Computed values

Gd3MnGaS7 (space group P63) / PBE+U / volume: 21.4 Å³/atom
Cu2Ru2AsSb (space group P4mm) / PET-OMat-S (machine-learned potential) (remark: without LO-TO splitting) / highest zone-center phonon: 242 cm-1
SiSn (space group P63mc), +1% uniaxial strain along [1-100] / DFT (PBEsol) / lowest optical phonon at the zone centre (negative if imaginary): 45.12 cm⁻¹
Ir2TlGe2 (space group P-3m1) / DFT (PBEsol) / density: 13.56 g/cm³ / mean distance to the nearest neighbour: 2.482 Å / lattice constant a: 4.606 Å / lattice constant c: 4.891 Å / mean distance from the Ge site to its 5 nearest neighbours: 2.669 Å
Zr2TiN3 (space group P21/m) / DFT (PBE) / density of states within about 0.4 eV of the Fermi level: 0.363 states/eV per atom
BaCaHfTiO6 (space group I-4), -4.5% biaxial strain in the (001) plane, other dimensions held / DFT-LDA / energy relative to the unstrained cell: 72.04 meV/atom / mean in-plane stress, positive in tension: -22.46 GPa
YNbO4 (space group P2/c), +2% biaxial strain in the (010) plane, other dimensions held / HSE06@PBE / calculated band gap: 5.36 eV [observed: unstrained YNbO4 (C2/c): band gap 4.4 eV (transmittance)]
TaMoSeTe3, two-dimensional structure / WC (remark: doubtful) / work function: 5.04 eV